Calculated properties

Sr4Ti3O10 (I4/mmm, no. 139); r²SCANh; calculated band gap 3.12 eV [lab value: Sr4Ti3O10 (I4/mmm): band gap 3.39 eV (film, 49.3 nm, in the basal plane, ellipsometry and reflectivity)]
CrTiSbO6 (P42nm, no. 102); hybrid DFT (HSE06); calculated band gap 3.42 eV
Na24Er7SbBr48 (P-1, no. 2); hybrid DFT (HSE06) (remark: 4f levels left out); calculated band gap 4.10 eV
XeTe2O2F10 (P21/c, no. 14); G0W0 with spin-orbit coupling; calculated band gap 6.20 eV
Cu8Cd3Sn4MoTe8Se8 (Cm, no. 8); hybrid DFT (HSE06); calculated band gap 0.00 eV
BaCuSeF (P4/nmm); hybrid DFT (HSE06); calculated band gap 2.54 eV [lab value: band gap 3.0 eV (P4/nmm, 298 K, bulk, undoped)]
PbHo5Te5 (C2/m, no. 12); r²SCANh (remark: 4f levels left out); calculated band gap 0.00 eV
LaNiAu2 (Cmcm, no. 63); DFT (r2SCAN); calculated band gap 0.00 eV
ordered InTe0.5Se0.5 (P-6m2, no. 187), start: HSE06; G0W0 from HSE06 with spin-orbit coupling; calculated band gap 0.95 eV
AgZn2AlTe4 (I-42m, no. 121); r²SCAN+rVV10; calculated band gap 1.62 eV
MnTi7F24 (P-1, no. 2); r²SCAN+U; calculated band gap 0.28 eV
Pb3CrO6 (Cmc21); DFT (r2SCAN); calculated band gap 1.63 eV